We ran DFT-PBEsol on tetragonal MoAl₂ [I4/mmm, No. 139] and found that its a is 3.214 angstrom, its c is 8.782 angstrom, its D_calc is 5.487 g/cm^3 and its mean nearest-neighbour distance is 2.672 angstrom.

We ran GFN1-xTB (tight binding) on trigonal Al₄As₃Sb [P3m1, No. 156] and found that its volume per atom is 23 Å^3/atom.

When tetragonal magnesium metastannate (MgSnO₃) [I4/mcm, No. 140] is calculated with SevenNet-0 (machine-learned potential), the formation enthalpy is -1.8 eV per atom.

When β-carborundum (uniaxially strained by +1% along [110]) is calculated with MEAM (force field), the volume per atom is 10 Å^3/atom. In the lab, unstrained SiC (F-43m) shows a volume of 10.35 Å³/atom (diffraction).